Calculated properties

Calculations on YNiBi (P63/mmc) with HSE06 yield a calculated electronic band gap of 0.00 eV.
Calculations on Pb2ZnI6 (P-31m) with r2SCAN+D3(BJ) yield a calculated minimum direct energy gap of 2.733 eV.
With r²SCAN, we obtain for V5Ir (Cmmm) a frequency of the lowest Γ-point optical mode (negative values denote imaginary frequencies) of 144.6 cm⁻¹.
With r²SCAN, we obtain for Ga2SbN2As (P3m1) (lattice parameters set to Ga2AlN2As values) an average nearest-neighbour interatomic distance of 2.012 Å and an average of the 4 shortest interatomic distances from the Sb site of 2.166 Å.
Calculations on NaK2I3 (I4/mmm) with PBEsol yield a static dielectric constant of 9.2.
With LDA, we obtain for Be4CdTe5 (I-4m2) (+1.6% [001] uniaxial strain) a mean atomic volume of 23.8 Å³/atom.
With rigid-ion Morse (force field), we obtain for Mg2SiO4 (P-3m1) (under biaxial strain of +1.5% in the (0001) plane, other dimensions fixed) a strain-induced change in total energy of 3.370 meV/atom and a mean in-plane stress σ_∥ (positive = tensile) of 3.203 GPa.
With HSEsol, we obtain for La3Au3BiSbPH3 (R3) an elastic stiffness c33 of 109.4 GPa, an elastic stiffness c44 of 51.41 GPa, a highest zone-center phonon frequency of the computed cell of 1330 cm⁻¹, a ΔE_mix vs. R3 La3Au3Bi2SbH3 and R3 La3Au3SbP2H3 of -3.192 meV/atom, a Poisson's ratio (Hill) of 0.267 and a polycrystalline P-wave velocity of 3.848 km s⁻¹.
With r²SCAN, we obtain for Sr2TiAlO6 (Fm-3m) a crystallographic density D_x of 5.030 g/cm^3, an average nearest-neighbour interatomic distance of 2.070 Å, a lattice parameter along the a axis of 7.703 Å and an average of the 6 shortest interatomic distances from the Ti site of 1.952 Å.
Calculations on In2O3 (Pbcn) (-1.5% [010] uniaxial strain) with r2SCAN+D4 yield a calculated electronic band gap of 1.65 eV. In experiments on unstrained In2O3 (Ia-3), the band gap is 2.93 eV (single crystal, photoelectron spectroscopy).
Calculations on Ta2WMo2C5 (P3m1) with HSE06 yield a DOS within ~0.2 eV of E_F of 0.328 states/eV per atom.
With r²SCAN, we obtain for Mg2InAl3O8 (R-3m) a formation energy of -2.92 eV per atom.